Calculated properties

With TASK, we obtain for Ga2TeSe [R3m] a hole mass (harmonic mean over directions) of 0.475 m_e.
Calculations on WFeCoSi [F-43m] (on the lattice of NbFeCoSi) with BEEF-vdW yield a magnetic moment of 0.67 μB/atom.
Calculations on As2HfSi2Zr [P4mm] with GGA-PBEsol (remark: doubtful) yield a density of states within about 0.2 eV of the Fermi level of 0.321 states/eV per atom.
With SevenNet-l3i5+D3(BJ) (machine-learned potential), we obtain for alpha-Bi2O5Se a volume of 16.0 Å³/atom. In the lab, Bi2O5Se (Aem2) shows a volume of 15.91 Å³/atom (293 K, diffraction).
Calculations on BaF6Ta2 [P-31m] with r2SCAN+D3(BJ)-ATM yield a formation energy of -2.92 eV/atom.
With WC, we obtain for AgBiCu2 [Pmmn] (cell parameters taken from InCu2Bi) a density of states within about 0.2 eV of the Fermi level of 0.440 states/eV per atom.
Calculations on HfMo2Si6 [C222] with MS2 yield a volume of 14.1 Å³/atom.
Calculations on Al3Rh2Ti [P4/mmm] with rSCAN yield a volume of 14.2 Å³/atom.
Calculations on Cu2MgO2Se2Sr2 [I4/mmm] with HSE06 yield a calculated smallest direct gap of 2.439 eV.
With SevenNet-l3i5 (machine-learned potential), we obtain for Sr2GeO4 [I4/mmm] a volume of 13.5 Å³/atom.
Calculations on AlCa3CdMg [I4/mmm] with LDA (VWN) (remark: doubtful: it includes the strain energy of another functional's geometry) yield an energy of mixing from Ca3Mg2Al and Ca3Cd2Al in the P4/mmm structure of 2.411 meV/atom.
Calculations on AuPd3 [I4/mmm] (biaxial ε_∥ = -2.25%, (100) plane) with SCAN+rVV10 yield a density of states within about 0.2 eV of the Fermi level of 1.383 states/eV per atom, a mean Fermi velocity of 2.602 10⁵ m/s, an energy relative to the unstrained cell of 5.309 meV/atom and a mean in-plane stress, positive in tension of -2.915 GPa.
Calculations on gamma-Si3N4 [Fd-3m] (+1.5% uniaxial strain along [111]) with GGA-PBEsol (remark: without LO-TO splitting) yield a highest zone-center phonon of 938 cm-1. Experiment gives unstrained Si3N4 (beta, P63/m) a highest zone-centre phonon of 1045 cm⁻¹ (ceramic, 300 K, micro-Raman).
With GGA-PBEsol, we obtain for Ge2HfNb2Ti [I4mm] a lowest optical phonon at the zone centre (negative if imaginary) of 98.46 cm⁻¹.
With GGA-PBEsol, we obtain for AlIrRhZn [F-43m] an elastic Debye temperature of 424.1 K.
With M06-SX, we obtain for GaSb (biaxial ε_∥ = +2%, (001) plane) a calculated smallest direct gap of 0.707 eV, an energy relative to the unstrained cell of 5.710 meV/atom and a mean in-plane stress, positive in tension of 1.683 GPa. In experiments on unstrained GaSb (zincblende, F-43m), the band gap is 0.7 eV (300 K).